Calculated properties

According to PET-OMat-S (machine-learned potential), CdSn5S6 [Cmm2] (remark: doubtful: it includes the strain energy of another functional's geometry) has an enthalpy of formation of -0.31 eV/atom.
According to DFT-r2SCAN, Heusler Co2MnGa [Fm-3m] has a ΘD (elastic) of 501.1 K. As measured, Co2MnGa (Fm-3m) has a Debye temperature of 360 K (L21 full Heusler, single crystal, calorimetric, specific heat).
According to PET-OMat-S (machine-learned potential), AlGa₄P₃As₂ [R3m, No. 160] has a cell volume per atom of 22.0 Å3/atom.
At the DFT-r2SCAN level, Cr2SeTe [P4mm] shows a net magnetization of 0.16 Bohr magnetons per atom.
At the DFT-PBEsol level, Al₂CS [P3m1, No. 156] ((112̄0) biaxial strain, ε = -1.6%) shows an out-of-plane strain ε⊥ for the (112̄0) orientation of 0.823 %.
At the rev-vdW-DF2 level, merenskyite (palladium ditelluride) shows a density ρ of 8.089 g/cm³, an average nearest-neighbor distance of 2.725 Å, a lattice constant a of 4.068 Å, a c lattice constant of 5.180 Å and a mean Pd-site bond distance (CN = 6) of 2.725 Å. In the lab, it shows a density of 8.29 g/cm³ (CdI2 type, polycrystal) and a = 4.037, c = 5.132 Å (merenskyite).
According to DFT (LDA), NbV₂Si₆ [C222, No. 21] has a calculated band-gap energy of 0.00 eV.
At the DFT-r2SCAN level, ordered In₀.₈₇₅Al₀.₁₂₅As [Pmm2, No. 25] (ε_biax = +4.5% in the (001) plane, all other strains zero) shows an average nearest-neighbor distance of 2.672 Å, a shortest As nearest-neighbour distance of 2.555 Å and a longest center-to-vertex distance in the As coordination polyhedron of 2.743 Å.
According to HSE06@PBE, SD-Li₂PNO₂ ((010) biaxial strain, ε = +3%) has a calculated min. direct gap of 7.103 eV.
According to EAM (force field), FePtNi₂ [Pmmm, No. 47] has a lowest zone-center optical phonon frequency (negative if imaginary) of 71.55 cm⁻¹.
At the PW91 level, MnRh₃B₂C₂ [P6̄m2, No. 187] (uniaxial strain ∥ [0001]: +1.2%) shows a DOS near EF (about ±0.2 eV) of 0.292 states/eV per atom.
At the PET-OMat-S (machine-learned potential) level, HfPdAl [F4̄3m, No. 216] (same cell size and shape as HfAuAl) shows a bulk modulus B of 106 GPa.
According to SevenNet-l3i5 (machine-learned potential), FeSi [P63/mmc] (started as wurtzite) has an enthalpy of formation of 0.02 eV/atom. In the lab, FeSi (P213) shows a formation enthalpy of -78.659 kJ/mol (298 K).
According to DFT-PBEsol, NbTi₃Ge₄Si₄ [C2, No. 5] has an enthalpy of formation of -0.57 eV/atom.
According to DFT-PBE, MgB₂TiO₆ [R3̄, No. 148] ((112̄0) biaxial strain, ε = -1.6%) has a c lattice constant of 14.53 Å, a density ρ of 3.441 g/cm³, an average nearest-neighbor distance of 1.514 Å, a shortest O nearest-neighbour distance of 1.383 Å, a longest center-to-vertex distance in the O coordination polyhedron of 1.386 Å and an out-of-plane strain ε⊥ for the (112̄0) orientation of 0.813 %.
At the rigid-ion Morse (force field) level, ordered Mg₀.₂₅Zn₀.₇₅O [P3m1, No. 156] (uniaxial strain ∥ [0001]: -1%) shows an energy relative to the unstrained structure of 0.281 meV/atom and a uniaxial stress σ (positive in tension) of -0.740 GPa.
At the DFT-PBEsol level, KAgTe [P4/nmm, No. 129] (uniaxial strain ∥ [100]: +0.5%) shows an energy relative to the unstrained structure of 0.099 meV/atom and a uniaxial stress σ (positive in tension) of 0.215 GPa.
At the DFT-PBEsol level, rock-salt yttrium antimonide [Fm3̄m, No. 225] (same cell size and shape as YBi) (remark: without LO-TO splitting) shows an ω_max(Γ) of 150 cm⁻¹.
According to SevenNet-l3i5 (machine-learned potential), Sr₂SnTiO₆ [I4/m, No. 87] has a cell volume per atom of 13.0 Å3/atom.
At the DFT-PBEsol level, hcp copper ((0001) biaxial strain, ε = +1%) shows a cell volume per atom of 11.5 Å3/atom. When unstrained Cu (Fm-3m) is measured, the volume is 11.83 Å³/atom (diffraction).
At the LAK level, CrNbS₂O₁₀ [P4, No. 75] shows a largest local magnetic moment (spin contribution) of 2.491 Bohr magnetons.
At the DFT-PBE level, Ru₄Ge₃C [R3, No. 146] (uniaxial strain ∥ [0001]: +1%) shows an energy relative to the unstrained structure of 1.167 meV/atom and a uniaxial stress σ (positive in tension) of 2.741 GPa.
At the SevenNet-l3i5+D3(BJ) (machine-learned potential) level, wurtzite indium nitride ((101̄0) biaxial strain, ε = +3%) (remark: without LO-TO splitting) shows an ω_max(Γ) of 542 cm⁻¹. Experimentally, InN (F-43m) has a highest zone-centre phonon of 457 cm⁻¹ (film, Raman scattering).
At the vdW-DF level, Sc₅YN₆ [C2/m, No. 12] (remark: doubtful: the gap is so narrow that the bands may be crossed or inverted) shows a calculated band-gap energy of 0.11 eV.